compound & space group & system & theory & remark & result & observed \\
\hline
intermetallic MgAgCu2 & No. 139 & - & EAM (force field) & without LO-TO splitting & ω_max(Γ) 312 cm-1 & - \\
ScSb3S6 & No. 148 & - & SOGGA & - & CBM effective mass 0.63 m_e & - \\
copper sulfide (Cu3S2) & No. 155 & - & LDA & - & cell volume per atom 14.2 Å^3/atom & - \\
Ta6GeSi2 & P-62m & - & PET-OMat-S (machine-learned potential) & - & formation energy -0.37 eV/atom & - \\
tantalum vanadium germanide (TaVGe) & No. 139 & - & PBEsol & without LO-TO splitting & ω_max(Γ) 331 cm-1 & - \\
calcium zinc tungsten arsenide (CaZn2WAs4) & No. 121 & - & PBEsol & - & cell volume per atom 24.9 Å^3/atom & - \\
InAl6P6As & No. 160 & - & PET-MAD-S 1.6 (machine-learned potential) & - & Voigt–Reuss–Hill shear modulus 42.66 GPa; E_VRH 107.7 GPa; elastic stiffness coefficient c11 140.1 GPa; elastic stiffness coefficient c12 47.16 GPa; elastic stiffness coefficient c13 37.77 GPa; elastic stiffness coefficient c33 153.6 GPa & - \\
rhombohedral BaBiO3 & R-3 & +0.8% uniaxial strain along [0001] & r2SCAN & - & strain energy 0.421 meV/atom; σ (uniaxial, tension positive) 1.021 GPa & - \\
Hg2Zn3S2Se3 & No. 160 & - & Stillinger-Weber (force field) & - & wavenumber of the lowest-lying optical phonon at the Brillouin zone centre (negative if imaginary) 33.96 cm-1 & - \\
intermetallic CoNiAl2 & No. 123 & - & r2SCAN & - & calculated Eg 0.00 eV & - \\
Co4P4SeS3 & No. 146 & biaxially strained by +1.2% in the (10-10) plane & r2SCAN & - & wavenumber of the lowest-lying optical phonon at the Brillouin zone centre (negative if imaginary) 183.8 cm-1; average high-frequency dielectric constant 17.80; direction-averaged n(0) 4.219 & - \\
intermetallic AuCu & No. 59 & - & HSE12s & doubtful: it relaxed to a cell whose proportions differ from the given one's by over 8% & cell volume per atom 15.1 Å^3/atom & AuCu (P4/mmm): volume 14.39 Å³/atom (diffraction) \\